DFT results

PBEsol predicts that Co2Al2Si [P-3m1] (-1% uniaxial strain along [0001]) has a density of states within about 0.2 eV of the Fermi energy of 0.610 states/eV per atom, a strain energy per atom of 1.153 meV per atom and a σ (uniaxial, tension positive) of -2.866 GPa.

PBEsol gives Ta4Nb4MnFe [Cmmm] (+2.4% uniaxial strain along [010], other dimensions held) (remark: doubtful) a strain energy per atom of 9.558 meV per atom.

PBEsol predicts that VY2AsO8 [No. 119] has a mean clamped-ion dielectric constant of 3.970, an isotropically averaged refractive index n(λ → ∞) of 1.993 and a signed birefringence (n_ε − n_ω) of 0.182.

LDA predicts that Ga2Al4P3Bi3 [No. 115] has a calculated band gap E_g of 0.00 eV.

PBEsol predicts that Ag5Mg [No. 216] has a ρ_calc of 8.526 g cm⁻³, an average nearest-neighbor distance ⟨d_NN⟩ of 2.841 Å, a lattice parameter a of 7.601 Å and an average distance from the Mg site to its 16 nearest neighbors of 3.186 Å.

r2SCAN predicts that tetragonal TlInTe2 [I4/mcm] (at 4.5 GPa) has a volume strain ε_V of -12.85 %.

TASK predicts that AuCs5I4 [No. 139] has a m_e* of 0.65 m0.

PET-MAD-S 1.6 (machine-learned potential) gives ScVO4 [C2/m] (remark: without LO-TO splitting) an ω_max(Γ) of 915 cm^-1. Measurements on ScVO4 (I41/a) find a highest zone-centre phonon of 826.1 cm⁻¹ (powder, Raman).

LAK predicts that SnPbSi2CGe3 [Cm] (remark: doubtful: it includes the strain energy of another functional's geometry) has an enthalpy of mixing ΔH_mix from the Cm end members Sn2Si2CGe3 and Pb2Si2CGe3 of 22.84 meV per atom.

HSE06 predicts that ZnK3F6 [No. 2] (+3% biaxial strain in the (001) plane) has a V/N of 17.0 Å³ per atom.

r²SCAN+D3(BJ) gives Bi2S3 [R-3m] a lowest zone-centre optic mode frequency (negative when imaginary) of 41.21 cm^-1.

PBEsol gives BSbO4 [No. 216] an isotropic shear modulus μ (Hill approximation) of 22.18 GPa, a Young's modulus (Voigt–Reuss–Hill average) of 62.87 GPa, an elastic stiffness coefficient c11 of 146.1 GPa, an elastic stiffness coefficient c12 of 116.7 GPa, an elastic stiffness coefficient c44 of 29.20 GPa and a ν_VRH of 0.417.

PBEsol gives Cu4PtTi [No. 216] a lowest zone-centre optic mode frequency (negative when imaginary) of 78.54 cm^-1, an e-ph coupling constant of 0.132 and a conduction-electron mean free path at 300 K of 13.03 nm.

PBEsol predicts that Al3Ga4P3Sb4 [No. 160] has a bulk modulus of 62 GPa.

r²SCAN+D3(BJ) predicts that NTe2O [P-1] (remark: without LO-TO splitting) has an ω_max(Γ) of 779 cm^-1.

G0W0+BSE predicts that ordered BeS0.5Se0.5 [No. 115] has a refractive index at 589 nm including excitonic effects of 2.400.

optPBE-vdW predicts that MgScPtAu [F-43m] has a V/N of 18.0 Å³ per atom.

LDA gives NbTaSiGe [No. 25] a density of states within about 0.2 eV of the Fermi energy of 0.408 states/eV per atom and an average v_F of 6.355 10⁵ m/s.

HSE03 predicts that Mo3NbTaHf [No. 35] (on the lattice of TiTaNbMo3) has a density of states within about 0.2 eV of the Fermi energy of 0.737 states/eV per atom.

PBEsol gives VSe2 [No. 61] a density of states within about 0.4 eV of the Fermi energy of 0.650 states/eV per atom, a spin polarization ratio near the Fermi energy of 61.94 % and a largest atomic spin magnetic moment of 1.213 μB.

HSE06+D3(BJ) gives Y2H2SeS3 [No. 6] (-0.75% uniaxial strain along [010]) a V/N of 20.8 Å³ per atom.

r2SCAN gives FeTe [No. 194] a lattice parameter a of 4.259 Å, a c-axis lattice parameter of 5.097 Å, a ρ_calc of 7.608 g cm⁻³, an average nearest-neighbor distance ⟨d_NN⟩ of 2.659 Å and an average bond length from Fe to its 8 closest atoms of 2.714 Å. Experimentally, it has a = 3.808, c = 5.662 Å (NiAs type). Experimentally, FeTe (P4/nmm) has a density of 6.8 g/cm³.

r2SCAN predicts that MgSc3O [Pm-3m] has a V/N of 18.0 Å³ per atom.

BEEF-vdW gives AlMn2B2 MAB phase (+1% biaxial strain in the (001) plane) a magnetic moment per atom of 0.16 μB per atom.